Computed values

- BiCuOSe (space group P4/nmm), on the r2SCAN structure: r2SCANh calculated lowest direct bandgap 1.21 eV
- 3R-ZrCl<sub>2</sub> (space group #160): revPBE (remark: it relaxed far from the starting structure) length of lattice vector a 3.441 Å, length of lattice vector c 26.313 Å; vs expt.: a = 3.38 Å (3-layer polytype)
- γ-Ag<sub>2</sub>WO<sub>4</sub>: RPBE formation energy -1.2 eV atom⁻¹; vs expt.: Ag2WO4 (phase not stated): formation enthalpy -221.2 kcal/mol (298 K)
- CuAl<sub>2</sub>O<sub>4</sub> spinel: HSE06+D3 length of lattice vector a 8.022 Å; vs expt.: a = 8.086 Å (cubic spinel, 298 K)
- Co2SiO4 (space group Pnma): vdW-DF2 volume 11 Å^3/atom; vs expt.: volume 10.57 Å³/atom (diffraction)
- KCu4AsS4 (space group P21): PBE length of lattice vector a 6.580 Å, unit-cell edge length b 6.458 Å, length of lattice vector c 9.682 Å, β 103.20 degrees
- PtHg<sub>2</sub> (space group #123): PBE speed of sound for longitudinal waves 2.90 km/s, transverse acoustic velocity 1.35 km/s, θ<sub>D</sub> 155 K; vs expt.: Debye temperature 167 K (tetragonal, from two-phase Hg63Pt37 sample, Mössbauer recoil-free fraction)
- orthorhombic LaFeO<sub>3</sub>, structure optimized with r2SCAN+U: HLE17 calculated energy gap 1.7 eV
- alpha-quartz-type GaAsO<sub>4</sub> (space group #152): r2SCAN stiffness matrix element C33 99.3 GPa, stiffness matrix element C44 28.5 GPa, stiffness matrix element C66 16.4 GPa; vs expt.: C33 103.5 GPa (single crystal, Brillouin spectroscopy), C44 30.7 GPa (single crystal, Brillouin spectroscopy), C66 19.2 GPa (experiment quoted from Cambon et al.)
- C15b ZrNi<sub>5</sub>: PBEsol total magnetic moment per atom 0.1 Bohr magnetons per atom
- alpha-BeBr<sub>2</sub>: rev-vdW-DF2 formation energy -1.0 eV atom⁻¹; vs expt.: formation enthalpy -88 kcal/mol, or -1.27 eV/atom
- L12 CrPt<sub>3</sub> (space group #221): OFR2 total magnetic moment per atom 0.7 Bohr magnetons per atom; vs expt.: saturation moment per atom 0.63 μB (spontaneous magnetization)
- Ta4AlC3 (space group P63/mmc): HSE06+D3 volume 12 Å^3/atom; vs expt.: volume 12.64 Å³/atom (293 K, diffraction)
- CePt (space group Cmcm): optB86b-vdW volume 23 Å^3/atom; vs expt.: volume 23.78 Å³/atom (diffraction)
- Nb<sub>3</sub>Se<sub>5</sub>Cl<sub>7</sub> (space group #11), r2SCAN+rVV10 optimized structure: PBEsol with its own U and V calculated energy gap 1.8 eV; vs expt.: band gap 1.49 eV (monoclinic, 300 K)
- Mn<sub>2</sub>Mo<sub>3</sub>O<sub>8</sub> (space group #186): HSEsol volume 11 Å^3/atom; vs expt.: volume 11.50 Å³/atom (diffraction)